At the EAM (force field) level, B2 TiCu (initial symmetry P4/mmm) shows a volume of 14.7 Å³/atom. When TiCu (P4/mmm) is measured, the volume is 14.08 Å³/atom (diffraction).
According to DFT (PBEsol), δ-Ni₅Ga₃ has a lattice constant a of 6.669 Å, a lattice constant b of 7.427 Å, a lattice constant c of 3.697 Å, a density of 9.118 g/cm³ and a mean distance to the nearest neighbour of 2.436 Å. Measurements on Ni5Ga3 (Cmmm) find a = 6.72, b = 7.53, c = 3.77 Å (diffraction, on the paper's own axes).
According to DFT (PBEsol), Hf₅Al₂C₃ [R3̄m] has a density of 10.53 g/cm³, a mean distance to the nearest neighbour of 2.391 Å, a lattice constant a of 3.255 Å, a lattice constant c of 50.69 Å and a mean distance from the Hf site to its first shell of neighbours of 2.264 Å.
According to PBE+U, MgTl₂NiF₇ [Imma] has a lattice constant a of 7.411 Å, a lattice constant b of 11.04 Å and a lattice constant c of 8.004 Å.
At the mBJ level, In2Ga3AlSb6 [Cm] shows a hole mass (harmonic mean over directions) of 0.137 m_e.
According to vdW-DF-cx, BiSbTe₃ [P2/m] (+3% [010] uniaxial strain, lateral dimensions fixed) has a uniaxial stress, positive in tension of 1.955 GPa.
According to MACE-MPA-0 (machine-learned potential), MnFe₆Pt [P4/mmm] has an energy of formation of -0.01 eV/atom.
At the PBE+U level, Sr₂Cr₄O₉F₂ [C2/m] shows a lattice constant a of 14.32 Å, a lattice constant b of 3.888 Å, a lattice constant c of 9.970 Å and a β of the conventional cell of 133.2 °.